DFT results

According to r²SCAN+rVV10, germanium-site palladium (Pd_Ge) in LT-TiPtGe (1 in 8) has a ΔE_sub of 2.67 eV.
According to DFT-HSE06, a neutral antimony antisite on the aluminum site (Sb_Al) in Ga3AlPSb3 (space group Pmm2) (32-atom cell) has a calculated widest gap in the density of states around EF of 0.773 eV and a calculated occupied-unoccupied gap of 0.773 eV.
According to DFT-r2SCAN, Cu2AlGaSeTe3 (space group Cm) has a volume per atom of 26.0 Å³ per atom.
At the r²SCAN+SOC level, La2Au2Al (space group P4/mbm) shows an electronic DOS in a window of about ±0.4 eV centered on the Fermi energy of 0.660 states/eV per atom.
According to r²SCAN+SOC, HfTiGe (space group I4/mmm) has a volume per atom of 17.6 Å³ per atom.
According to DFT-HSE06, a neutral missing gold atom (v_Au) in Au2Cu3 (space group R-3m) (35-atom cell, Cu-rich) (remark: doubtful: it includes the strain energy of another functional's geometry) has a ΔEf of 1.26 eV.
At the DFT-r2SCAN level, the (110) surface plane of CdSn4Te5 (space group I4) (20.9 Å film) shows a surface energy per unit area of 0.22 J m-2.
At the rVV10 level, bismuth-site lutetium (Lu_Bi) in tetradymite-type Bi2Se2Te (1 in 14) shows a lattice parameter a of 4.316 angstrom, a lattice constant c of 29.68 angstrom, a mean dopant–neighbour distance over the 6 closest atoms of 2.980 angstrom and a relative change in mean atomic volume of -0.476 %.
At the DFT-PBEsol level, Y4Ag4Se3STe4 (space group Pm) shows a directionally averaged hole effective mass (harmonic mean) of 0.728 mₑ, a Hill shear modulus of 15.47 GPa, a modulus of elasticity (Hill average) of 42.81 GPa, a Γ-point frequency of the computational cell's topmost phonon branch of 265.4 cm^-1, a ΔE_mix vs. R-3m YAgSeTe and R-3m YAgSTe of 3.533 meV atom⁻¹ and a νH of 0.383.
According to DFT-r2SCAN, Ba2Si (space group Pnma) has a volume per atom of 38.6 Å³ per atom.
At the DFT-r2SCAN level, phosphorus-site germanium (Ge_P) in CsVP2S7 (space group C2) (1 in 6) shows a net magnetic moment of the simulation cell (spin only) of 5 Bohr magnetons and a largest local spin magnetic moment μ_spin of 1.784 Bohr magnetons.
At the r²SCAN+SOC level, neutral interstitial hydrogen (H_i) in BaCo2Ga9 (space group P6/mmm) (24-atom cell) shows an electronic DOS in a window of about ±0.4 eV centered on the Fermi energy of 0.179 states/eV per atom.
At the SevenNet-l3i5 (machine-learned potential) level, MnSO4 (space group Cmcm) shows a volume per atom of 12.7 Å³ per atom. Experiment gives it a volume of 12.09 Å³/atom (diffraction).
At the DFT-PBEsol level, MnNi3TeSe3 (space group R3m) shows a volume per atom of 19.1 Å³ per atom.
At the DFT-PBEsol level, the (311) surface plane of alpha-elemental chromium (4.7 Å film) (remark: doubtful) shows a magnetization M of 0.29 Bohr magnetons per atom.
At the rVV10 level, Sb substituting for S (site 1 of 7) in TaMo3S7Te (space group P3m1) (1 in 28) shows an electronic DOS in a window of about ±0.4 eV centered on the Fermi energy of 0.219 states/eV per atom.
According to HSE12, Ni substituting for Co in MnCo2CSn (space group P4/mmm) (1 in 12) has an electronic DOS in a window of about ±0.4 eV centered on the Fermi energy of 0.248 states/eV per atom, an electron spin polarization in an energy window around EF of 8.21 %, a net magnetic moment of the simulation cell (spin only) of 32.74 Bohr magnetons and a largest local spin magnetic moment μ_spin of 3.131 Bohr magnetons.
According to v2-sregTM, a (10-11)-oriented film of IrPd2Sn4 (about 11 Å thick (on the ordered crystal's own axes), with Pb for the outermost Sn) has an electronic DOS in a window of about ±0.2 eV centered on the Fermi energy of 0.481 states/eV per atom.
According to DFT-PBEsol, niobium-site vanadium in Nb3Ru (space group Pm-3n) (1 in 24) has an electronic DOS in a window of about ±0.4 eV centered on the Fermi energy of 0.778 states/eV per atom.
According to DFT-r2SCAN, TiCuAl2 (space group P4/mmm) (remark: doubtful: the average over energy may be far from the value at the Fermi level itself, and can even change the other way) has an electronic DOS in a window of about ±0.4 eV centered on the Fermi energy of 0.438 states/eV per atom.
At the DFT-HSE06 level, a neutral Se interstitial in Sn4PtSe10 (space group P-3m1) (45-atom cell, from the pure elements) (remark: doubtful: it includes the strain energy of another functional's geometry) shows a ΔEf of 1.71 eV.
According to DFT-r2SCAN, manganese-site cobalt (Co_Mn) in Mn2Ni5Si (space group Pbam) (1 in 8) has a ΔE_sub of 1.11 eV.
At the HISS level, the (100) surface plane of LaSeCl (space group Pnma) (11.3 Å film) shows a calculated bandgap energy of 2.41 eV.
At the r²SCAN+rVV10 level, molybdenum-site lead (Pb_Mo) in wolframite-type magnesium molybdate (1 in 4) shows a net magnetic moment of the simulation cell (spin only) of 2 Bohr magnetons and a largest local spin magnetic moment μ_spin of 0.758 Bohr magnetons.